Calculated properties

Crystal & Symmetry & Case & Method & Remark & Result & lab value \\
\hline
rhombohedral F12KPd4 & #148 & - & HSE06 & - & calculated band gap E_g 1.71 eV & - \\
La2CoIrO6 & P21/c & - & r²SCAN & - & calculated band gap E_g 0.00 eV & band gap 0.26 eV (thermal activation of resistivity) \\
rhombohedral In6O12Re & #148 & - & r²SCAN & the magnetic order is undecided & largest local moment 0.44 μB; saturation magnetisation μ_0M_s 0.05 T; energy gain of the FM state over the most stable alternative spin configuration -1 meV per magnetic atom & - \\
tetragonal HfMoN & #129 & (001)-oriented surface & r²SCAN & - & workfunction 2.95 eV & - \\